Computed values

- tetragonal Ni4Rh in I4/m: PBEsol calculated band gap 0.00 eV
- InGaAl4N2P4 in Cm: HSE06 calculated band gap 1.49 eV
- Heusler FeCo2Ga: HISS calculated band gap 0.00 eV [experiment: band gap 0 eV (metallic, no gap)]
- trigonal InAlWO6 in P-31c, (11-20) plane strained biaxially by +2.4%: HSE06 calculated band gap 3.91 eV
- tetragonal Ag2Bi2ZrO4Se2 in I4/mmm, (001) plane strained biaxially by +0.75%: mBJ calculated band gap 1.37 eV
- tetragonal Ag5Cu4 in I4/mmm: PBEsol calculated band gap 0.00 eV
- Pb3O4 in P42/mbc, -3.6% uniaxial strain along [110], other dimensions held: r2SCAN calculated band gap 1.45 eV [experiment: unstrained Pb3O4 (red lead, P42/mbc): band gap 2.14 eV]
- In4Al2NAs5 in P3m1, -3% biaxial strain in the (0001) plane: PBEsol calculated band gap 0.00 eV
- monoclinic Hf2TiMoO8 in C2/m: PBEsol+DMFT calculated band gap 0.31 eV
- tetragonal Cs2CuAuCl2Br4 in I4/mmm, ε = -3% along [100], all other strain components zero: LDA calculated band gap 0.75 eV
- triclinic WMoRu5Ir in P1: HSE06 calculated band gap 0.00 eV
- beta-acetonitrile (C2H3N) in Cmc21: HSE06+D3 calculated band gap 8.22 eV